revTPSS run on Co-Au-Cu-Sn compound CoAuCu₂Sn₄ (P3m1), at 4.5 GPa finished: cell volume per atom = 18 Å^3/atom
PBEsol run on silver gallium sulfide (AgGaS₂) (Ama2) finished: cell volume per atom = 21 Å^3/atom; vs expt.: AgGaS2 (I-42d): volume = 21.30 Å³/atom (diffraction)
r2SCAN run on Pb₂HfTiO₆ (lead hafnium titanium oxide) (I4mm), at 7.5 GPa finished: cell volume per atom = 13 Å^3/atom
r2SCAN run on Pd-Au-Ag-Bi compound PdAuAgBi (R3̄m) finished: cell volume per atom = 19 Å^3/atom
PBE run on Li-Mg-Pt compound LiMg₂Pt (Fm3̄m), +1% biaxial strain in the (001) plane finished: cell volume per atom = 17 Å^3/atom
PET-OMAD-S (machine-learned potential) run on Ta2Nb2AsN3 (C2) finished: cell volume per atom = 13 Å^3/atom
PBE run on Sn4PbS3Te2 (R3m) finished: cell volume per atom = 29 Å^3/atom
PBEsol run on Au3InSb (P2/m), +3% uniaxial strain along [001] finished: cell volume per atom = 22 Å^3/atom
TPSS run on GaAlO3 (R3m), +1% biaxial strain in the (0001) plane finished: cell volume per atom = 10 Å^3/atom
PBE+rVV10L run on Zr₃GeO₈ (C2/m) finished: cell volume per atom = 12 Å^3/atom; vs expt.: Zr3GeO8 (I-42m): volume = 10.91 Å³/atom (diffraction)
MACE-MPA-0+D3(BJ) (machine-learned potential) run on α-lithium gallate (R3̄m), +2.4% uniaxial strain along [11-20] finished: cell volume per atom = 9 Å^3/atom; vs expt.: unstrained LiGaO2 (Pna21): volume = 10.75 Å³/atom (diffraction)
LDA run on Li2ZrTeO6 (R3) finished: cell volume per atom = 10 Å^3/atom; vs expt.: volume = 10.69 Å³/atom (diffraction)
PBEsol run on ZrCo6Ge3Si3 (P-6m2), at 3 GPa finished: cell volume per atom = 12 Å^3/atom
PET-OMAD-S (machine-learned potential) run on Ge2N2O (Cmc21), +1% biaxial strain in the (001) plane finished: cell volume per atom = 14 Å^3/atom; vs expt.: unstrained Ge2N2O (Cmc21): volume = 13.68 Å³/atom (diffraction)
PBE run on GaAlB₂N₄ (Pm) finished: cell volume per atom = 9 Å^3/atom
PBEsol run on Mn-Fe-Ni compound MnFeNi₆ (Cmmm), -1.5% biaxial strain in the (001) plane finished: cell volume per atom = 11 Å^3/atom
AM05 run on LiMn₂S₄ (lithium manganese sulfide) (Fd3̄m) finished: cell volume per atom = 16 Å^3/atom
LDA run on CsNC (Amm2) finished: cell volume per atom = 23 Å^3/atom
PBEsol run on Ruddlesden-Popper Ba₂ZrO₄ finished: cell volume per atom = 17 Å^3/atom; vs expt.: volume = 17.16 Å³/atom (diffraction)
rev-vdW-DF2 run on PbSiCSn (R3m) finished: cell volume per atom = 21 Å^3/atom
PBEsol run on PdNiGe₂ (palladium nickel germanide) (P2₁/m) finished: cell volume per atom = 15 Å^3/atom
SevenNet-0 (machine-learned potential) run on InAlN₂ (indium aluminum nitride) (P3m1), -1% biaxial strain in the (0001) plane finished: cell volume per atom = 13 Å^3/atom
optB86b-vdW run on hafnium silicate (HfSiO₄) (F4̄3m) finished: cell volume per atom = 23 Å^3/atom; vs expt.: HfSiO4 (I41/amd): volume = 10.73 Å³/atom (diffraction)
PBE run on ScAlP2 (P3m1), at 4 GPa finished: cell volume per atom = 22 Å^3/atom
PET-MAD-S 1.6 (machine-learned potential) run on Zn₃InGaO₆ (zinc indium gallium oxide) (R3m), +3% uniaxial strain along [0001] finished: cell volume per atom = 12 Å^3/atom
PBE run on PtPb4 (P4/nbm), -2.25% biaxial strain in the (100) plane finished: cell volume per atom = 28 Å^3/atom; vs expt.: unstrained PtPb4 (P4/nbm): volume = 26.55 Å³/atom (diffraction)
PET-MAD-S 1.6 (machine-learned potential) run on Ti-Ta compound TiTa (Cmmm) (remark: doubtful: it relaxed to a cell whose proportions differ from the given one's by over 8%) finished: cell volume per atom = 18 Å^3/atom
revPBE run on Zn₂SbI (P6̄m2), at 0.5 GPa finished: cell volume per atom = 27 Å^3/atom
PBE run on ScPb₂SbO₆ (P4/mmm), P4/mmm order with 67% unlike pairs finished: cell volume per atom = 14 Å^3/atom
r2SCAN run on BaPbTi₂O₆ (barium lead titanium oxide) (Imm2) finished: cell volume per atom = 13 Å^3/atom
PET-MAD-S 1.6 (machine-learned potential) run on HfSn3O8 (P2/m) finished: cell volume per atom = 12 Å^3/atom
PBE run on AgLi₂CuS₂ (silver lithium copper sulfide) (P6̄m2) finished: cell volume per atom = 17 Å^3/atom